Simulation summary

HSE06@PBE gives Mg2Cd4Se3Te3 (#156) a computed min. direct gap of 1.300 eV.
HSE06@PBE gives HfZrO4 (#115) a computed min. direct gap of 6.428 eV.
PBE gives CaMgF4 (#36) a computed min. direct gap of 6.720 eV.
PBE0@PBE gives hexagonal Ge2Sb2Te5 ([1-100] axis strained uniaxially by +0.5%) a computed min. direct gap of 1.017 eV. Experiment gives unstrained Ge2Sb2Te5 (hexagonal, P-3m1) an optical gap of 0.5 eV.
GW (G₀W₀@PBE) gives cubic perovskite CsMgF3 ([111] axis strained uniaxially by +3%) a computed min. direct gap of 10.34 eV.
PBEsol predicts that GaAlAs2 (#8) has a computed min. direct gap of 1.054 eV.
PBE predicts that InScAl4N6 (#8) (in the unit cell of InGaAl4N6) has a computed min. direct gap of 2.894 eV.
WC gives HfPtS2Se2 (P-3m1) (remark: doubtful: the gap is so narrow that the bands may be crossed or inverted) a computed min. direct gap of 0.956 eV.
PBEsol predicts that α-PbO2-type GeO2 (#60) has a computed min. direct gap of 1.456 eV. In the lab, GeO2 (rutile, P42/mnm) shows a band gap of 4.68 eV.
HSE06@PBE gives InI (#63) a computed min. direct gap of 1.765 eV.
HSE06 gives AlSb (F-43m) a computed min. direct gap of 2.383 eV. Experiment gives AlSb (F-43m) a smallest direct gap of 2.3 eV (zincblende, 295 K, critical point E0, electroreflectance).
HSE06@PBE gives hexagonal LaCl3 (biaxially strained by +3.6% in the (0001) plane) a computed min. direct gap of 6.299 eV. Experiment gives unstrained LaCl3 (P63/m) a band gap of 7.0 eV.
PBEsol predicts that HfZr2GeO8 (#82) has a computed min. direct gap of 4.321 eV.
HSE06@PBE predicts that a 2D sheet of BiSbS3 has a computed min. direct gap of 2.248 eV.
r2SCAN predicts that GeSi3 (P21/m) has a computed min. direct gap of 0.502 eV.
GW (G₀W₀@PBE) gives LiCaP (#189) a computed min. direct gap of 2.517 eV.
PBE predicts that SrZn2P2 (#164) (sheared by +4.5% between the [11-20] and [0001] axes) has a computed min. direct gap of 0.954 eV. As measured, unstrained SrZn2P2 (P-3m1) has a smallest direct gap of 1.89 eV (powder, diffuse reflectance).
B3LYP gives Hf2ZrTiO8 (#6) ([010] axis strained uniaxially by +1.6%) a computed min. direct gap of 4.901 eV.
PBE0@PBE gives K3NbO8 (I-42m) (+1.2% biaxial strain in the (100) plane) a computed min. direct gap of 6.027 eV.
HSE06@PBE predicts that CsRbPtCl6 (#216) has a computed min. direct gap of 3.365 eV.
GW (G₀W₀@PBE) predicts that BC8 C has a computed min. direct gap of 3.534 eV. Experiment gives C (diamond, Fd-3m) a smallest direct gap of 7.35 eV.
HSE06@PBE gives Si2GeO6 (#5) ([010] axis strained uniaxially by -1%) a computed min. direct gap of 6.771 eV.
PW91 gives α-cristobalite SiO2 (#92) (biaxially strained by +2% in the (100) plane) a computed min. direct gap of 5.556 eV. In the lab, unstrained SiO2 (P42/mnm) shows an optical gap of 8.75 eV (single crystal, 290 K, optical absorption threshold).
PBE+U predicts that BaSrTi2O6 (#123) (P = 12 GPa) has a computed min. direct gap of 2.530 eV. When BaSrTi2O6 (alloy, Pm-3m) is measured, the smallest direct gap is 3.96 eV (film, optical transmittance).
HSE03 gives BiSbTe3 (#11) (biaxially strained by +1% in the (001) plane) a computed min. direct gap of 0.304 eV.
HSE06@PBE gives LiBaLaTeO6 (#216) (P = 8 GPa) a computed min. direct gap of 5.817 eV.
PBEsol gives Ru4Ge3Si (#146) (biaxially strained by -2.25% in the (0001) plane) (remark: doubtful: the gap is so narrow that the bands may be crossed or inverted) a computed min. direct gap of 0.217 eV.
HSEsol predicts that a 2D sheet of BN (in-plane strain: +0.75%, biaxial) has a computed min. direct gap of 5.996 eV.
PBE predicts that SrO2 (#139) has a computed min. direct gap of 3.100 eV.
HSE06 gives InF (#225) a computed min. direct gap of 1.458 eV.
r2SCAN gives LiCaN (#62) (biaxially strained by -1% in the (001) plane) a computed min. direct gap of 1.942 eV.
HSE06@PBE predicts that Sn2SbTaO6 (#87) has a computed min. direct gap of 2.128 eV.